AM05 predicts that the rubidium lithium thallium antimonide RbLiTlSb (R3m) has a formation energy of -0.40 eV/atom.

In experiments on unstrained Ca3WO6 (P21/c), the band gap is 3.6 eV (powder, diffuse reflectance). AM05 predicts that Ca3WO6 (P21/c) (-1.2% biaxial strain in the (100) plane) has a calculated band gap of 3.26 eV.

r²SCAN predicts that the gallium aluminum nitride GaAl$_{2}$N$_{3}$ (I$\bar{4}$m2) (at 3 GPa) has a lowest optical phonon at the zone centre (negative if imaginary) of 218.6 cm⁻¹, a mean lattice thermal conductivity at 300 K of 143.0 W/(m K), a lattice thermal conductivity across the c axis at 300 K of 170.7 W/(m K) and a mean lattice thermal conductivity at 300 K with a single isotope of each element of 150.6 W/(m K).

HISS+SOC predicts that the Sc-Ni-Al compound ScNi$_{5}$Al$_{4}$ (P4/mmm) has a density of states within about 0.2 eV of the Fermi level of 0.349 states/eV per atom.

MS0 gives Ag2Sc4BiAsSe4 (C222) a mean electron effective mass of 1.07 m_e.

HSE06 gives W$_{2}$Ru$_{2}$CN (Pm) a density of states within about 0.2 eV of the Fermi level of 0.277 states/eV per atom.

PBEsol gives the barium tungsten fluoride BaWF$_{6}$ (R$\bar{3}$m) (remark: doubtful: it relaxed to a cell whose proportions differ from the given one's by over 8%) a formation energy of -2.87 eV/atom.

PBEsol gives hexagonal FeGe (P6/mmm) (-1.2% uniaxial strain along [1-100]) a lowest optical phonon at the zone centre (negative if imaginary) of 127.1 cm⁻¹.

r²SCAN gives the chromium platinum gallium sulfide Cr$_{4}$PtGaS$_{8}$ (F$\bar{4}$3m) a density of 4.861 g/cm³, a mean distance to the nearest neighbour of 2.335 Å, a lattice constant a of 9.988 Å and a mean distance from the Pt site to its 4 nearest neighbours of 2.336 Å.

r2SCAN+D3(BJ) predicts that BiN$_{2}$F$_{5}$ (Immm) (remark: doubtful) has a hole mass (harmonic mean over directions) of 6.733 m_e.

PET-OMat-S (machine-learned potential) predicts that Ti2Fe3S4 (Cm) has a transverse speed of sound in a polycrystal of 2.729 km/s and an elastic Debye temperature of 365.7 K.

PBEsol gives the rubidium nickel bromide Rb$_{2}$NiBr$_{5}$ (I4mm) a calculated band gap of 0.19 eV.